Formula, Space group, System, Method, Remark, Result, measured
TaW4Mo3, Cmmm, -, PBEsol, -, electronic density of states near the Fermi level (within about 0.2 eV) 0.459 states/eV per atom, -
β-carborundum, -, under biaxial strain of -3% in the (001) plane, SCAN, -, E_strain 28.59 meV/atom; average in-plane stress (tensile positive) -15.27 GPa, -
LiZn2, No. 191, -, PET-OMAD-S (machine-learned potential), -, minimum optical phonon frequency ω_min at the Γ point (imaginary modes negative) -37.64 cm-1, -
SnS2, Fd-3m, "+1% biaxial strain in the (001) plane, other dimensions held", CHGNet 0.3.0 (machine-learned potential), -, E_strain 0.845 meV/atom; average in-plane stress (tensile positive) 0.499 GPa, -
PdNiGe2, No. 31, +2.4% axial strain in the [010] direction, PBE, -, electronic density of states near the Fermi level (within about 0.2 eV) 0.315 states/eV per atom, -
W2MoReSe8, No. 156, external pressure of 2 GPa, PBE, -, magnetization M 0.00 μ_B/atom, -
BaPbSn2O6, No. 38, -, PBE, -, cell volume per atom 14.5 A^3/atom, -
tausonite (strontium titanium oxide), -, +1.5% axial strain in the [111] direction, PBEsol, -, cell volume per atom 12.0 A^3/atom, unstrained SrTiO3 (Pm-3m): volume 11.91 Å³/atom (diffraction)
Sr2HfZrO6, No. 123, -, r2SCAN+rVV10, doubtful: it includes the strain energy of another functional's geometry, enthalpy of formation -3.63 eV atom⁻¹, -
stannite CZSiS, No. 121, -, MACE-MPA-0 (machine-learned potential), without LO-TO splitting, highest phonon wavenumber at q = 0 (without LO–TO splitting) 459 cm-1, -
PbMn2SeTe2, No. 44, -, r2SCAN, -, calculated Eg 0.62 eV, -
Cu2MnGaSe4, I-4, -0.8% biaxial strain in the (001) plane, PET-OMat-S (machine-learned potential), -, E_strain 0.469 meV/atom; average in-plane stress (tensile positive) -0.418 GPa, -